DFT results

When BaSrRu2O6 (Imm2) (external pressure of 10 GPa) is calculated with PBEsol, the density of states within about 0.2 eV of the Fermi level is 0.527 states/eV per atom, the spin polarisation near the Fermi level is -0.66 % and the largest spin moment on one atom is 0.814 μB.
We ran PBEsol on Cu5In (Pmm2) and found that its formation energy is 0.1 eV per atom.
We ran rev-vdW-DF2 on SnMoS3Se (P3m1) and found that its volume is 21 Å³ per atom.
When trigonal Te (P3121) is calculated with r2SCAN, the volume is 36 Å³ per atom. In experiments on it, the volume is 33.94 Å³/atom (diffraction).
When SnMgO2 (P21/m) is calculated with PBE0@PBE, the theoretical smallest direct gap is 3.812 eV.
When RbPb2PBr2 (P-6m2) (-2% equibiaxial strain in (0001)) is calculated with RPBE, the theoretical band gap is 0.5 eV.
When HfZrO4 (P-4m2) (+1.6% biaxial strain in the (110) plane) is calculated with PBE, the volume is 12 Å³ per atom.
We ran PBE on SnTiO2Se (Pmm2) and found that its formation energy is -1.6 eV per atom.